According to HSE12s, rock-salt TaC in Fm-3m (+2.25% shear strain between [001] and [110]) has a calculated band gap of 0.00 eV.
At the LDA level, Pd3Mo in Pmmn shows a calculated band gap of 0.00 eV.
According to HSE06, Si3C in P3m1 (at 12 GPa) has a calculated band gap of 0.00 eV.
At the HSE06 level, Al2In3NAs4 in R3m (on the lattice of In3Al2NP4) shows a calculated band gap of 0.00 eV.
According to HSE06, CsCl-type KH (+1.2% biaxial strain in the (001) plane) has a calculated band gap of 3.12 eV.
At the HSE06 level, Bi2O2Te in I4/mmm (+1% uniaxial strain along [001]) shows a calculated band gap of 0.19 eV.
According to HISS, PtAsTe in Pmn21 has a calculated band gap of 0.00 eV.
According to vdW-DF3-opt1, CuIr2Sc3 in P4/mmm has a calculated band gap of 0.00 eV.
According to GGA-PBEsol, CoIrW2 in I4/mmm (on the lattice of W2IrRh) has a calculated band gap of 0.00 eV.
At the LDA level, MgHg2Se3 in Cm shows a calculated band gap of 0.00 eV.
At the HSE06+D3(BJ) level, Hf3S2Se2Te2 in P3m1 (-0.75% biaxial strain in the (0001) plane) shows a calculated band gap of 0.00 eV.
At the ωB97X level, CuRb5SbAs in R3m (on the lattice of Cs5CuSbAs) shows a calculated band gap of 4.39 eV.
According to HISS, InAg2SrGe in Imm2 has a calculated band gap of 0.00 eV.
According to HSE06, AuIr2Ta in Immm has a calculated band gap of 0.00 eV.
At the HSE06 level, SnAl2Ru3 in P-3m1 (on the lattice of Fe3Al2Sn) shows a calculated band gap of 0.00 eV.
At the r2SCANh level, AgRb3Br2 in I4/mmm (on the lattice of Cs3AgBr2) shows a calculated band gap of 2.40 eV.
According to r²SCAN, AgMo3 in P2/m has a calculated band gap of 0.00 eV.
At the rev-vdW-DF2 level, Pt2ZnGa2 in P-3m1 shows a calculated band gap of 0.00 eV.
According to HSE06, ZnMgBa6S8 in R32 has a calculated band gap of 2.98 eV.
According to TASK, TiSi3C4 in P3m1 (+1.6% uniaxial strain along [1-100]) has a calculated band gap of 1.44 eV.
At the HSE06 level, GaAl3N3As in Cm (at 4 GPa) shows a calculated band gap of 0.00 eV.
At the r2SCAN+rVV10 level, Pb2SeS in P4mm shows a calculated band gap of 0.47 eV. Experimentally, PbS0.5Se0.5 (alloy, Fm-3m) has a band gap of 0.33 eV (300 K).
At the rev-vdW-DF2 level, Zn2Hg2BeSe5 in I-4m2 (+1.2% uniaxial strain along [100]) shows a calculated band gap of 0.29 eV.
According to r²SCAN, AgCuSi2N2O2 in Pm has a calculated band gap of 1.37 eV.